Co1 Fe6 Ge6 Hf4 in #229 | DFT (PBE) | lattice constant a 7.866 Å
CaAl2Si2-type BaCd$_2$As$_2$ in #164 | DFT (PBEsol) | lattice constant a 4.503 Å | lattice constant c 7.608 Å | density 6.363 g/cm³ | mean distance to the nearest neighbour 2.838 Å [experimental value: a = 4.513, c = 7.674 Å]
Eu1 F2 Hg2 O2 in #127 | PBE+U | lattice constant a 11.72 Å | lattice constant c 3.657 Å
Mo6SnS8 in R-3, -1.6% uniaxial strain along [0001] | DFT (PBEsol) | lattice constant a 9.114 Å | lattice constant c 11.15 Å | density 5.906 g/cm³ | mean distance to the nearest neighbour 2.408 Å | shortest distance from Mo to its first shell of neighbours 2.369 Å | longest distance from Mo to its first shell of neighbours 2.737 Å [experimental value: unstrained Mo6SnS8 (R-3): a = 9.206, c = 11.364 Å (diffraction)]
Be2 Mn1 O6 V2 in #58 | PBE+U | lattice constant a 4.686 Å | lattice constant b 5.416 Å | lattice constant c 8.633 Å
C1 Ge1 Si2 in #115 | DFT (PBE) | lattice constant a 3.451 Å | lattice constant c 5.135 Å | density 3.824 g/cm³ | mean distance to the nearest neighbour 2.079 Å | shortest distance from C to its first shell of neighbours 1.995 Å | longest distance from C to its first shell of neighbours 1.995 Å
Ag2 H8 Si1 Zn1 in #156 | r2SCAN+D3(BJ) | lattice constant a 4.647 Å | lattice constant c 8.710 Å | density 3.235 g/cm³ | mean distance to the nearest neighbour 1.598 Å
theta-TaN in P-6m2, +2.4% uniaxial strain along [0001] | DFT (PBE) | lattice constant a 2.939 Å | lattice constant c 2.967 Å | density 14.59 g/cm³ | mean distance to the nearest neighbour 2.254 Å | shortest distance from Ta to its first shell of neighbours 2.254 Å | longest distance from Ta to its first shell of neighbours 2.254 Å [experimental value: unstrained TaN (P-6m2): a = 2.94, c = 2.89 Å (single crystal, single-crystal XRD); unstrained TaN (hexagonal, P-62m): density 14.1 g/cm³ (directly measured, not X-ray density)]
Al2 Ga2 In1 N5 in #160, [1$\bar{1}$00] axis strained uniaxially by -1.5% | DFT (PBEsol) | lattice constant a 3.177 Å | lattice constant c 39.75 Å | density 5.368 g/cm³ | mean distance to the nearest neighbour 1.927 Å | shortest distance from Al to its first shell of neighbours 1.861 Å | longest distance from Al to its first shell of neighbours 1.939 Å
skutterudite CoAs$_3$ | r2SCAN meta-GGA | lattice constant a 8.196 Å | density 6.845 g/cm³ | mean distance to the nearest neighbour 2.329 Å | shortest distance from As to its first shell of neighbours 2.329 Å | longest distance from As to its first shell of neighbours 2.597 Å [experimental value: a = 8.206 Å (skutterudite, 298 K), density 6.73 g/cm³ (skutterudite)]
Br3 Cs2 I3 Zr1 in #160, (0001) biaxial strain, ε = +1% | r2SCAN meta-GGA | lattice constant a 8.245 Å | lattice constant c 19.56 Å | density 4.229 g/cm³ | mean distance to the nearest neighbour 3.025 Å | shortest distance from I to its first shell of neighbours 2.895 Å | longest distance from I to its first shell of neighbours 2.895 Å
La1 Mn1 Zn2 in #123, (001) biaxial strain, ε = -1.5% | DFT (PBEsol) | lattice constant a 3.160 Å | lattice constant c 7.251 Å | density 7.447 g/cm³ | mean distance to the nearest neighbour 2.742 Å | shortest distance from Zn to its first shell of neighbours 2.603 Å | longest distance from Zn to its first shell of neighbours 2.672 Å
Hg1 Mg1 Se4 Zn2 in #25, (001) biaxial strain, ε = -1% | DFT (PBE) | lattice constant a 4.139 Å | lattice constant b 8.249 Å | lattice constant c 6.060 Å | density 5.390 g/cm³ | mean distance to the nearest neighbour 2.526 Å | shortest distance from Mg to its first shell of neighbours 2.580 Å
Ge2 Si1 Sn1 in #8, (100) biaxial strain, ε = -1% | DFT (PBEsol) | lattice constant a 13.65 Å | lattice constant b 4.078 Å | lattice constant c 11.56 Å | density 4.977 g/cm³ | mean distance to the nearest neighbour 2.471 Å | shortest distance from Sn to its first shell of neighbours 2.569 Å
B2 Fe1 Ni3 in #42, [010] axis strained uniaxially by +1% | DFT (PBEsol) (remark: not the ground state) | lattice constant a 4.155 Å | lattice constant b 7.101 Å | lattice constant c 6.978 Å | density 8.182 g/cm³ | mean distance to the nearest neighbour 2.108 Å | shortest distance from B to its first shell of neighbours 2.077 Å
Al4 Ga3 In1 N8 in #6 | DFT (PBEsol) | lattice constant a 5.526 Å | lattice constant b 3.186 Å | lattice constant c 10.34 Å | density 4.962 g/cm³ | mean distance to the nearest neighbour 1.915 Å | β of the conventional cell 90.13 °
Hf3Zr3Ti2O16 in C2, -1% biaxial strain in the (010) plane | DFT (PBE) | lattice constant a 11.39 Å | lattice constant b 5.108 Å | lattice constant c 10.01 Å | density 7.252 g/cm³ | mean distance to the nearest neighbour 1.981 Å | shortest distance from Ti to its first shell of neighbours 1.836 Å
TiNiCuAl in P4mm | DFT (PBE) | lattice constant a 2.878 Å | lattice constant c 6.477 Å | density 6.100 g/cm³ | mean distance to the nearest neighbour 2.543 Å | shortest distance from Al to its first shell of neighbours 2.495 Å | longest distance from Al to its first shell of neighbours 2.566 Å
C2 Mo1 Si1 in #156, (0001) biaxial strain, ε = +1.6% | DFT (PBE) | lattice constant a 3.168 Å | lattice constant c 5.526 Å | density 5.118 g/cm³ | mean distance to the nearest neighbour 1.953 Å | shortest distance from C to its first shell of neighbours 1.914 Å | longest distance from C to its first shell of neighbours 2.115 Å
C1 N2 V2 W1 in #38, (001) biaxial strain, ε = +3% | DFT (PBEsol) | lattice constant a 2.796 Å | lattice constant b 2.882 Å | lattice constant c 14.17 Å | density 9.476 g/cm³ | mean distance to the nearest neighbour 2.105 Å | shortest distance from V to its first shell of neighbours 2.082 Å
Ti2V4TaNbSi8 in Amm2, -0.8% uniaxial strain along [100] | DFT (PBEsol) | lattice constant a 7.900 Å | lattice constant b 6.080 Å | lattice constant c 9.331 Å | density 5.914 g/cm³ | mean distance to the nearest neighbour 2.554 Å | shortest distance from Ta to its first shell of neighbours 2.619 Å
Al6 Ga1 N7 in #160 | DFT (PBEsol) | lattice constant a 3.108 Å | lattice constant c 53.28 Å | density 3.685 g/cm³ | mean distance to the nearest neighbour 1.897 Å | shortest distance from N to its first shell of neighbours 1.886 Å | longest distance from N to its first shell of neighbours 1.954 Å
Mn1 Se1 in #225 | DFT-LDA | lattice constant a 5.117 Å | density 6.638 g/cm³ | mean distance to the nearest neighbour 2.559 Å [experimental value: Mn1 Se1 (cubic, Fm-3m): density 5.45 g/cm³ (298 K)]
Mo1 S3 Se1 W1 in #156 | PBE+D3(BJ) | lattice constant a 3.182 Å | lattice constant c 12.24 Å | density 7.040 g/cm³ | mean distance to the nearest neighbour 2.426 Å